At the PET-OMat-S (machine-learned potential) level, ordered In₀.₅Al₀.₂₅Ga₀.₂₅S (C2) shows an incompressibility of 15 GPa.
At the HISS+SOC level, YTaN₂O (100) (Pnma) (film thickness 11.4 Å) shows a calculated minimum direct band gap of 3.616 eV. As measured, bulk YTaN2O (alloy, Pnma) has a band gap of 2.1 eV (diffuse reflectance).
According to GW (G0W0@PBEsol), ordered InCl₀.₆I₀.₄ (100) (C2/m) (film thickness 6.3 Å) has a calculated energy band gap of 3.68 eV.
At the PET-OMat-S (machine-learned potential) level, ordered WAl₀.₅In₀.₅O₄ (P3̄m1) shows a largest normal-mode wavenumber at the simulation cell's Brillouin-zone center of 944.8 cm⁻¹.
At the GGA-PBEsol level, TiSb (P2₁3) shows a ΔHf of -0.57 eV per atom. In experiments on TiSb (P63/mmc), the formation enthalpy is -127 kJ/mol (give or take 0.025, at 298 K, by direct synthesis calorimetry).
According to r²SCAN, Pd₂Pt₇AuAg (Cm) has a ΔHf of 0.01 eV per atom.
According to r²SCAN, La₂Y₂Ge₂O (100) (I4/mmm) (film thickness 6.8 Å) has a calculated energy band gap of 0.00 eV.
According to HSE12s, Ru₆Pt (101̄1) (R3̄m) (film thickness 9.3 Å) has a workfunction of 4.64 eV.
At the r²SCAN level, zirconium on the tungsten site in TiWP₂ (P3̄m1) (on 1 of 9 sublattice sites) shows an a-axis length of 3.277 angstrom, a length of lattice vector c of 6.463 angstrom, an average distance from the dopant site to its 6 nearest neighbors of 2.555 angstrom and an atomic volume change ΔΩ/Ω0 of 2.051 %.
At the MS0 level, TaPt₂Al₅ (Fmmm) shows an electronic DOS in a window of about ±0.4 eV centered on the Fermi energy of 0.360 states/eV per atom.
According to HSE, K substituting for Ca in scheelite-type CaMoO4 (I41/a) (1 in 4) has a calculated largest Eg near the Fermi energy of 4.097 eV, a calculated highest occupied to lowest unoccupied eigenvalue gap of 0.518 eV, a total spin magnetic moment of the cell of 1 μB and a largest single-site spin moment (m_max) of 0.230 μB. Measurements on undoped CaMoO4 (tetragonal scheelite, I41/a) find a band gap of 4.5 eV (single crystal, optical absorption).
According to HSE, V₃CoNi₂ (110) (P4/mmm) (film thickness 3.5 Å) has a calculated energy band gap of 0.00 eV.
According to HSE, copper on the palladium site (4-fold site) in Pd₂Si (P31m) (on 1 of 18 sublattice sites) has an electronic DOS in a window of about ±0.4 eV centered on the Fermi energy of 0.142 states/eV per atom.
At the HSEsol level, Hf₅MnRh₄ (101) (P4/mmm) (film thickness 9.4 Å) (remark: doubtful) shows an electronic DOS in a window of about ±0.2 eV centered on the Fermi energy of 0.574 states/eV per atom.
At the DD-r2SCANH level, a neutral fluorine-site vacancy (next to 1 Li) in Li₂CaHfF₈ (I4̄) (24 atoms per supercell) shows a calculated largest Eg near the Fermi energy of 7.584 eV, a calculated highest occupied to lowest unoccupied eigenvalue gap of 4.100 eV, a total spin magnetic moment of the cell of 1 μB and a largest single-site spin moment (m_max) of 0.161 μB.
According to r²SCAN, AlO (I4/mmm) has a second-order elastic constant C11 of 198.9 GPa, a second-order elastic constant C12 of 224.3 GPa, a second-order elastic constant C13 of 64.73 GPa, a second-order elastic constant C33 of 219.7 GPa and a second-order elastic constant C44 of 52.11 GPa.
At the r²SCAN level, CaPdPtGe₂ (I4̄m2) shows a ΔHf of -0.77 eV per atom.
According to DFT-LDA, a sheet of HfSeTe (P-3m1) (5 layers) (remark: doubtful) has a workfunction of 5.05 eV.
At the r2SCAN+SOC level, a neutral sulfur-site vacancy (site 6 of 6) in CdHg₃Zn₂S₆ (P3m1) (36-atom supercell, referenced to the pure elements) (remark: doubtful: it includes the strain energy of another functional's geometry) shows a formation energy E_f of 2.29 eV.
At the HSE level, rhenium on the vanadium site in CaV₂O₆ (C2/m) (Re doping level: 25%) (remark: doubtful: the run may have ended in a false, metastable or unconverged electronic or spin state) shows a calculated highest occupied to lowest unoccupied eigenvalue gap of 0.000 eV.
At the r2SCAN+rVV10 level, TiIrCoGe (100) (I4̄m2) (film thickness 5.8 Å) shows a workfunction of 4.35 eV.
According to r2SCAN+D4, neutral antisite gallium on the arsenic sublattice (site 2 of 2) in ordered GaP₀.₂₅As₀.₇₅ (P4̄m2) (32-atom supercell, referenced to the pure elements) (remark: doubtful: it includes the strain energy of another functional's geometry) has a formation energy E_f of 2.16 eV.
According to r²SCAN, neutral antisite silicon on the palladium sublattice (3-fold site) in Ru₃PtPd₂Si₃ (Pm) (36-atom supercell, referenced to the pure elements) (remark: doubtful: the cell, or its vacuum, may be too small for this result) has a formation energy E_f of -0.14 eV.
According to r2SCAN+SOC, strontium on the lutetium site in LuIr₃B₂ (P6/mmm) (on 1 of 6 sublattice sites) has an electronic DOS in a window of about ±0.4 eV centered on the Fermi energy of 0.319 states/eV per atom.